According to DFT-PBEsol, In4AlN2As3 [R3m, no. 160] has an E_f of 0.0 eV per atom. According to DFT-r2SCAN, Ga2Te2S [Cc, no. 9] has an E_f of -0.5 eV per atom. According to DFT-PBEsol, YScGe2O7 [C2, no. 5] has an E_f of -2.6 eV per atom. At the rev-vdW-DF2 level, Mg5Zr3 [I4/mmm, no. 139] shows an E_f of 0.1 eV per atom. According to DFT-r2SCAN, Ti7Cr [Cmmm, no. 65] has an E_f of 0.1 eV per atom. At the r2SCAN+SOC level, KAcPH [P4/nmm, no. 129] (remark: doubtful: it includes the strain energy of another functional's geometry) shows an E_f of -0.8 eV per atom. According to DFT-r2SCAN, AuAl3P4 [P3m1, no. 156] has an E_f of -0.4 eV per atom. According to DFT-HSE06, Sb2Te5 [Fdd2, no. 43] (remark: doubtful: it includes the strain energy of another functional's geometry) has an E_f of 0.0 eV per atom. At the OFR2 level, NiSi2 [Fm-3m, no. 225] shows an E_f of -0.4 eV per atom. Measurements on NiSi2 (Fm-3m) find a formation enthalpy of -87 kJ/mol. At the DFT-r2SCAN level, SrPd2P2 [I4/mmm] shows an E_f of -0.9 eV per atom. According to DFT-r2SCAN, CaH2 [P42/mnm, no. 136] has an E_f of -0.5 eV per atom. As measured, CaH2 (orthorhombic, C29 type, Pnma) has a formation enthalpy of -45.1 kcal/mol. At the r2SCAN+D3(BJ)-ATM level, HfPt2S6 [R-3] shows an E_f of -0.9 eV per atom. According to DFT-HSE06, NbMoVCrC2 [P4mm, no. 99] has an E_f of -0.2 eV per atom. At the MACE-MPA-0 (machine-learned potential) level, Hf3SnH [Pm-3m, no. 221] shows an E_f of -0.4 eV per atom. At the r2SCAN+rVV10 level, K2GaScO4 [P2/m, no. 10] shows an E_f of -2.5 eV per atom. At the DFT-PBEsol level, ScP [P63/mmc, no. 194] shows an E_f of -1.5 eV per atom. In experiments on ScP (Fm-3m), the formation enthalpy is -343 kJ/mol, or -1.78 eV/atom (298 K, Knudsen effusion at 1767-2209 K). According to DFT-PBEsol, ordered In0.5Ga0.5Sb0.75As0.25 [C2, no. 5] has an E_f of -0.1 eV per atom. According to DFT-HSE06, ordered Hf0.25Zr0.25Ti0.5N [I4/mmm, no. 139] (remark: doubtful: it includes the strain energy of another functional's geometry) has an E_f of -1.8 eV per atom. At the r2SCAN+rVV10+SOC level, BaMgAg [P4/nmm] shows an E_f of -0.2 eV per atom. At the SevenNet-0 (machine-learned potential) level, BaSrCdB2O6 [Cm, no. 8] shows an E_f of -2.5 eV per atom. According to DFT-r2SCAN, TaTi2N3 [P31m, no. 157] has an E_f of -1.3 eV per atom. According to DFT-PBEsol, ordered LiGaSe1.5Te0.5 [C2, no. 5] has an E_f of -0.8 eV per atom. According to DFT-PBEsol, LaIrAl6 [P4/mmm, no. 123] has an E_f of -0.5 eV per atom. According to DFT-PBEsol, SrAl2Te4 [I422, no. 97] has an E_f of -0.8 eV per atom.